{"formula": "Lu2Sn2O7", "sg": "C2/m", "xc": "HISS", "remark": "without LO-TO splitting", "highest zone-center phonon frequency [cm⁻¹]": 946}
{"formula": "Co3PtNi2", "sg": "P3m1", "xc": "EAM (force field)", "remark": "without LO-TO splitting", "highest zone-center phonon frequency [cm⁻¹]": 306}
{"formula": "CsNaSe", "sg": "P4/nmm", "case": "on the lattice of RbNaSe", "xc": "DFT (r2SCAN)", "remark": "without LO-TO splitting", "highest zone-center phonon frequency [cm⁻¹]": 208}
{"formula": "Rb2NaAgTiS4", "sg": "C222", "case": "on the lattice of Rb2NaAgTiSe4", "xc": "DFT (r2SCAN)", "remark": "without LO-TO splitting", "highest zone-center phonon frequency [cm⁻¹]": 410}
{"formula": "IrPdSi2", "sg": "Pmn2_1", "xc": "DFT (PBEsol)", "remark": "without LO-TO splitting", "highest zone-center phonon frequency [cm⁻¹]": 428}
{"formula": "yttrium borate", "sg": "Pnma", "xc": "DFT (r2SCAN)", "remark": "without LO-TO splitting", "highest zone-center phonon frequency [cm⁻¹]": 1770}
{"formula": "Ba4HfGe3O12", "sg": "P4/mmm", "xc": "DFT (PBEsol)", "remark": "without LO-TO splitting", "highest zone-center phonon frequency [cm⁻¹]": 766}
{"formula": "Br", "sg": "P21/c", "xc": "optB88-vdW", "remark": "without LO-TO splitting", "highest zone-center phonon frequency [cm⁻¹]": 222, "expt.": "Br (Cmce): highest zone-centre phonon 302 cm⁻¹ (Raman spectroscopy)"}
{"formula": "NaSrP", "sg": "F-43m", "xc": "DFT (PBEsol)", "remark": "without LO-TO splitting", "highest zone-center phonon frequency [cm⁻¹]": 210}
{"formula": "ScSbS2", "sg": "C2/c", "xc": "SevenNet-0 (machine-learned potential)", "remark": "without LO-TO splitting", "highest zone-center phonon frequency [cm⁻¹]": 335}
{"formula": "CsCl-type RuSi", "sg": "Pm-3m", "case": "-3.6% uniaxial strain along [111], other dimensions held", "xc": "DFT (PBEsol)", "remark": "without LO-TO splitting", "highest zone-center phonon frequency [cm⁻¹]": 333}
{"formula": "La4Ge2Br3Cl", "sg": "Cm", "xc": "PET-MAD-S 1.6+D3(BJ) (machine-learned potential)", "remark": "without LO-TO splitting", "highest zone-center phonon frequency [cm⁻¹]": 181}
{"formula": "rhombohedral bismuth ferrite", "sg": "R3c", "case": "-1.5% uniaxial strain along [0001], other dimensions held", "xc": "DFT (PBEsol)", "remark": "without LO-TO splitting", "highest zone-center phonon frequency [cm⁻¹]": 569, "expt.": "unstrained BiFeO3 (rhombohedral R3c): highest zone-centre phonon 525 cm⁻¹ (bulk sample, E mode, Raman spectroscopy)"}
{"formula": "AuCu5", "sg": "P-62m", "case": "on the lattice of AuZn5", "xc": "DFT (r2SCAN)", "remark": "without LO-TO splitting", "highest zone-center phonon frequency [cm⁻¹]": 156}
{"formula": "CGe2Si5", "sg": "P3m1", "case": "+0.75% shear strain between [11-20] and [1-100]", "xc": "DFT (PBEsol)", "remark": "without LO-TO splitting", "highest zone-center phonon frequency [cm⁻¹]": 627}
{"formula": "YFe2Ga2C", "sg": "P4/mmm", "case": "+1.5% biaxial strain in the (001) plane", "xc": "PET-OMat-S (machine-learned potential)", "remark": "without LO-TO splitting", "highest zone-center phonon frequency [cm⁻¹]": 468}